Calculated properties

At the PBEsol level, ordered Mg₀.₇₅Zn₀.₂₅O [P4/mmm, no. 123] shows a lowest optical phonon frequency at Γ (imaginary shown as negative) of 143.4 cm-1, an isotropic average of the lattice thermal conductivity tensor at 300 K of 18.78 W m-1 K-1, a κ_L perpendicular to c at 300 K of 21.05 W m-1 K-1, a lattice thermal conductivity in the c direction at 300 K of 14.24 W m-1 K-1 and an average κ_L at 300 K (isotopically pure) of 19.42 W m-1 K-1.

According to PBEsol, BaMg3 [P63/mmc] has a lowest optical phonon frequency at Γ (imaginary shown as negative) of 15.23 cm-1.

According to MACE-MPA-0 (machine-learned potential), TiNiCuAl [F-43m] has a lowest optical phonon frequency at Γ (imaginary shown as negative) of 119.3 cm-1.

Measurements on unstrained CdSe (P63mc) find a thermal conductivity of 7.498 W/(m K) (295 K, photopyroelectric diffusivity and effusivity). According to PBEsol, cubic CdSe [F4̄3m, no. 216] (under biaxial strain of +1% in the (110) plane) has a lowest optical phonon frequency at Γ (imaginary shown as negative) of 164.3 cm-1, an isotropic average of the lattice thermal conductivity tensor at 300 K of 9.261 W m-1 K-1 and an average κ_L at 300 K (isotopically pure) of 9.588 W m-1 K-1.

According to AM05, CsHS [P21/m] has a lowest optical phonon frequency at Γ (imaginary shown as negative) of 24.53 cm-1.

According to Stillinger-Weber (force field), ordered ZnS₀.₂₅Se₀.₅Te₀.₂₅ [R3m, no. 160] has a lowest optical phonon frequency at Γ (imaginary shown as negative) of 55.59 cm-1.

According to vdW-DF-cx, LiNO₃ [R32, no. 155] has a lowest optical phonon frequency at Γ (imaginary shown as negative) of 105.3 cm-1.

Experimentally, unstrained Mg2GeO4 (spinel, Fd-3m) has a refractive index of 1.768 (at 589 nm). According to PBEsol, Mg2GeO4 [Cmc21] (on the lattice of Mg2SiO4) has a lowest optical phonon frequency at Γ (imaginary shown as negative) of 79.87 cm-1, a mean electronic dielectric constant ε_∞ of 3.590 and a zero-frequency electronic refractive index (directional average) of 1.895.

According to r2SCAN, RhCo₃Al₄ [P4/mmm, no. 123] has a lowest optical phonon frequency at Γ (imaginary shown as negative) of 120.7 cm-1.

According to SG4, AlB₂ [P6/mmm, no. 191] (uniaxial [112̄0] strain of +2.4%, laterally clamped) has a lowest optical phonon frequency at Γ (imaginary shown as negative) of 281.1 cm-1.

At the HSE06 level, LiZrSe2 [P-3m1] shows a lowest optical phonon frequency at Γ (imaginary shown as negative) of 145.8 cm-1.

At the PBEsol level, PbRuTeO6 [P312] (-2% biaxial strain in the (0001) plane) shows a lowest optical phonon frequency at Γ (imaginary shown as negative) of 81.74 cm-1.

According to r2SCAN, ordered Zn₀.₅Cd₀.₅S₀.₅Se₀.₅ [Cm, no. 8] (under biaxial strain of -0.5% in the (001) plane) has a lowest optical phonon frequency at Γ (imaginary shown as negative) of 40.63 cm-1, a mean electronic dielectric constant ε_∞ of 5.887 and a zero-frequency electronic refractive index (directional average) of 2.426.

At the r2SCAN level, Ta₄Cr₃ [P6/mmm, no. 191] (under uniaxial strain of +3.6% in the [0001] direction) shows a lowest optical phonon frequency at Γ (imaginary shown as negative) of 101.8 cm-1.

According to HISS, ordered Si₀.₅Ge₀.₁₂₅Sn₀.₃₇₅ [Pmm2, no. 25] has a lowest optical phonon frequency at Γ (imaginary shown as negative) of 75.43 cm-1.

According to vdW-DF3-opt2, HfTi2Zn3 [P4/mmm] has a lowest optical phonon frequency at Γ (imaginary shown as negative) of 94.66 cm-1.

According to r2SCAN, CsNaZrF6 [P312] has a lowest optical phonon frequency at Γ (imaginary shown as negative) of 52.25 cm-1, a mean electronic dielectric constant ε_∞ of 1.894, a zero-frequency electronic refractive index (directional average) of 1.376 and a signed birefringence (n_ε − n_ω) of -0.002.

At the r2SCAN+rVV10 level, ZnMoO4 [I41/a] shows a lowest optical phonon frequency at Γ (imaginary shown as negative) of -45.43 cm-1.

According to r2SCAN, VAu₅ [P4/mmm, no. 123] (remark: not the ground state; doubtful) has a lowest optical phonon frequency at Γ (imaginary shown as negative) of 32.64 cm-1.

According to N12, ordered Cd₀.₅Hg₀.₅Se₀.₅Te₀.₅ [Pm, no. 6] (under uniaxial strain of +0.8% in the [001] direction) has a lowest optical phonon frequency at Γ (imaginary shown as negative) of 23.69 cm-1.

According to MACE-MPA-0 (machine-learned potential), Ge2Si3C2 [R3m] (at 6 GPa) has a lowest optical phonon frequency at Γ (imaginary shown as negative) of 36.26 cm-1.

According to LDA, HfPtZn₂ [F4̄3m, no. 216] has a lowest optical phonon frequency at Γ (imaginary shown as negative) of 114.5 cm-1.

In experiments on AlAs (F-43m), the thermal conductivity is 0.8 W/(cm K) (300 K). In experiments on AlAs (zincblende, F-43m), the thermal conductivity is 0.8 W/(cm K), or 80 W/(m K). At the PBEsol level, AlAs [P4₂/mnm, no. 136] shows a lowest optical phonon frequency at Γ (imaginary shown as negative) of 25.68 cm-1, an isotropic average of the lattice thermal conductivity tensor at 300 K of 22.53 W m-1 K-1, a κ_L perpendicular to c at 300 K of 19.51 W m-1 K-1, a lattice thermal conductivity in the c direction at 300 K of 28.56 W m-1 K-1 and an average κ_L at 300 K (isotopically pure) of 22.53 W m-1 K-1.

At the r2SCAN level, Lu₃HfPd₄ [Cm, no. 8] (under uniaxial strain of +0.8% in the [001] direction) shows a lowest optical phonon frequency at Γ (imaginary shown as negative) of 29.59 cm-1.

At the PBEsol level, Na₂TeCl₂Br₄ [I4/m, no. 87] shows a lowest optical phonon frequency at Γ (imaginary shown as negative) of -53.74 cm-1, a mean electronic dielectric constant ε_∞ of 4.056, a zero-frequency electronic refractive index (directional average) of 2.014 and a signed birefringence (n_ε − n_ω) of -0.153.

According to HSE06, ordered Mg₀.₅Zn₀.₅Te [I4̄2d, no. 122] (under biaxial strain of -1% in the (110) plane) has a lowest optical phonon frequency at Γ (imaginary shown as negative) of 56.20 cm-1.

At the PBEsol level, HfSb₂ [I4/mcm, no. 140] shows a lowest optical phonon frequency at Γ (imaginary shown as negative) of 56.88 cm-1.

According to r2SCAN, FeS [P6₃/mmc, no. 194] has a lowest optical phonon frequency at Γ (imaginary shown as negative) of 21.82 cm-1.

At the r2SCAN level, Ba₂AgO₂F [R3̄m, no. 166] shows a lowest optical phonon frequency at Γ (imaginary shown as negative) of 46.02 cm-1, an isotropic average of the lattice thermal conductivity tensor at 300 K of 1.402 W m-1 K-1, a κ_L perpendicular to c at 300 K of 1.249 W m-1 K-1, a lattice thermal conductivity in the c direction at 300 K of 1.706 W m-1 K-1 and an average κ_L at 300 K (isotopically pure) of 1.404 W m-1 K-1.

According to HSE06, HfNi₂As₂ [P3̄m1, no. 164] has a lowest optical phonon frequency at Γ (imaginary shown as negative) of 92.16 cm-1.

According to PBEsol, LaZrPd₂ [P4/mmm, no. 123] has a lowest optical phonon frequency at Γ (imaginary shown as negative) of 58.27 cm-1.

At the PBEsol level, WC-type MoP (+4.5% shear deformation between [0001] and [112̄0]) shows a lowest optical phonon frequency at Γ (imaginary shown as negative) of 370.0 cm-1, an electron-phonon interaction constant lambda of 0.275 and a conduction-electron mean free path at 300 K of 10.83 nm.